First-principles data

WMoO6 (R3m), +2% uniaxial strain along [0001]
functional: PBEsol
energy relative to the unstrained cell: 2.519 meV/atom
uniaxial stress, positive in tension: 2.894 GPa

Zr$_{4}$GeSi (I422), -4.5% equibiaxial strain in (100)
functional: HISS
volume: 18.3 Å³/atom

Sc$_{2}$H$_{2}$O$_{2}$SeS (Pm)
functional: DD-RSH-CAM
calculated smallest direct gap: 3.713 eV

Cd$_{3}$Pt$_{2}$Au (P4/mmm)
functional: PBEsol
density of states within about 0.4 eV of the Fermi level: 0.277 states/eV per atom
highest zone-centre vibration of the computed cell: 176.4 cm⁻¹

GaBP$_{2}$ (P$\bar{4}$m2)
functional: HSE06
lowest optical phonon at the zone centre (negative if imaginary): 180.2 cm⁻¹

InZn (Pmmn)
functional: PBEsol
density of states within about 0.2 eV of the Fermi level: 0.343 states/eV per atom
Drude plasma energy (mean over directions): 10.24 eV
resistivity times mean free path, ρλ (mean over directions): 7.266 10⁻¹⁶ Ω m²

ZrTi$_{2}$N (Cmmm), keeping the ZrTi$_{2}$O lattice
functional: HSE06
density of states within about 0.2 eV of the Fermi level: 0.287 states/eV per atom
mean Fermi velocity: 5.081 10⁵ m/s

Pb4SSeTe2 (R3m)
functional: AM05
calculated smallest direct gap: 1.522 eV

B$_{5}$P$_{3}$NSb (R3m)
functional: PBEsol
volume: 11.7 Å³/atom

PtAl (P4/nmm)
functional: r2SCAN
resistivity from phonons at 300 K (in the basal plane): 7.196 μΩ cm
resistivity from phonons at 300 K (along c): 6.594 μΩ cm
electron-phonon coupling constant λ: 0.342
electrons' mean free path at 300 K: 16.89 nm
experimental value: PtAl (cubic chiral B20 (FeSi type), P213): resistivity = 51 μΩ cm (single crystal, 300 K, electrical transport)

In$_{2}$Al$_{4}$N$_{5}$As (Cm)
functional: PET-OMat-S (machine-learned potential)
transverse speed of sound in a polycrystal: 3.633 km/s
elastic Debye temperature: 501.7 K

Hf$_{2}$CuAl (Amm2)
functional: PBEsol
formation energy: -0.24 eV/atom

PtCu$_{2}$Al (Pmm2)
functional: PBEsol
lowest optical phonon at the zone centre (negative if imaginary): 99.95 cm⁻¹
electron-phonon coupling constant λ: 0.250
electrons' mean free path at 300 K: 15.75 nm

ScIn$_{3}$AlN$_{5}$ (R3m)
functional: r2SCAN+D3(BJ)
remark: without LO-TO splitting
highest zone-center phonon frequency: 754 cm-1

Ba$_{4}$SiGeO$_{8}$ (Pmn2$_{1}$), under 8 GPa pressure
functional: HSE06
longest distance from Ge to its first shell of neighbours: 1.749 Å
change in volume: -8.768 %

HfTiTaSn (P4mm)
functional: HSE06
volume: 19.4 Å³/atom